DFT results

Calculations on antiperovskite Ba3SnO (#221) with r²SCAN+rVV10 yield a mass per unit volume of 5.65 g cm⁻³, an energy above the convex hull of competing phases of -69 meV/atom, a crystal binding energy relative to isolated atoms of 4.27 eV/atom and a total DOS at the Fermi energy of 0.02 per eV per atom.
Calculations on In8(BH4)I7 (#216) with r²SCAN+rVV10 yield a calculated minimum vertical gap between the valence and conduction bands of 1.20 eV.
With Boltzmann equation in PET-MAD, on a structure that the potential relaxed and DFT didn't, we obtain for Sn3GeTe4 (R3m) (temperature: 300) an average κ_L at 300 K (MLIP, BTE) of 1.59 W/m-K, a κ_L along the highest-κ_L direction (BTE, MLIP, 300 K) of 1.64 W/m-K, a lowest directional lattice thermal conductivity at 300 K from the Boltzmann transport equation with a machine-learning interatomic potential of 1.56 W/m-K, a ratio of largest to smallest principal lattice thermal conductivity at 300 K from the phonon Boltzmann equation with a machine-learnt potential of 1.05, a MLIP-BTE average κ_lat at 300 K with no isotope scattering of 1.60 W/m-K and a mean relative phonon linewidth at 300 K (BTE, machine-learning potential) of 4.02 %.
Calculations on Zr3Pd (Cmcm) with r²SCAN yield a magnetic moment per atom of 0.0 μB per atom.
With r²SCAN+rVV10, we obtain for Sr6Ca2YO9 (#162) a shear modulus of 68 GPa and an elastic modulus of 169 GPa.
With r²SCAN, we obtain for TiTaWRe (#216) a bulk elastic modulus of 248 GPa.
Calculations on CaSn3 (#221) with r²SCAN yield a formation energy per atom of -0.4 eV/atom. Measurements on it find a formation enthalpy of -179.9 kJ/mol, or -0.4662 eV/atom (powder, 298 K, experimental value quoted from Kubaschewski and Villa).
Calculations on As2Se2S (#4) with r²SCAN+rVV10 yield a formation energy per atom of -0.1 eV/atom.
Calculations on ordered Cd0.875Zn0.125Te (#216) with ensemble Monte Carlo (on r²SCAN's valleys corrected by HSE06) yield a drop in electron drift velocity from its peak to its value at twice the peak field of 33 %, an electron v_d,max of 1.48 10⁷ cm/s, an applied field needed to bring electrons to 90% of their highest drift velocity of 10 kV/cm, a μ_e along the field (Monte Carlo) of 1400 cm²/(V s), an electric field at peak electron drift velocity of 13 kV/cm and an ensemble-averaged electron energy at a field strength of 100 kV/cm of 1.155 eV.
Calculations on CuAlGeSiAs4 (#7) with HSE06 yield a magnetic moment per atom of 0.0 μB per atom.
With r²SCAN+rVV10, we obtain for LiZr2RhIrCuSn2 (#160) a lattice thermal conductivity κ_a at 300 K from r2SCAN BTE calculations of 1.15 W/m-K, a lattice thermal cond. κ_latt ∥ b (T = 300 K, r2SCAN, Boltzmann eq.) of 1.15 W/m-K, a lattice thermal conductivity along [001] at 300 K obtained by solving the BTE with r2SCAN force constants of 0.92 W/m-K, a κ-weighted median phonon MFP (r2SCAN, BTE, 300 K) of 5.6 nm, an isotropic average of the lattice thermal conductivity tensor at 300 K without isotopic disorder (phonon Boltzmann equation, r2SCAN meta-GGA) of 1.08 W/m-K and a fractional four-phonon contribution to the inverse lifetime of heat-carrying phonons at 300 K from Boltzmann transport theory at the r2SCAN level of 27.5 %.
Calculations on CsKTiMoN4 (#29) with r²SCAN yield a calculated electronic band gap of 1.8 eV.
With r²SCAN, we obtain for Sn6Ge (#138) a mass per unit volume of 5.51 g cm⁻³, an energy above the convex hull of competing phases of 63 meV/atom and a crystal binding energy relative to isolated atoms of 3.29 eV/atom.
Calculations on Bi2AsS2 (#12) with r²SCAN+rVV10 yield a formation energy per atom of -0.3 eV/atom.
Calculations on the (3-2-12) surface of Cs6CdTl6Ge6 (R-3) with PBEsol (remark: perhaps lowered by a distortion) yield a surface energy γ of 0.2 J/m^2.
Calculations on the (210) facet of BaLaNb2O3N3 (#26) with r²SCAN yield a surface energy γ of 1.1 J/m^2.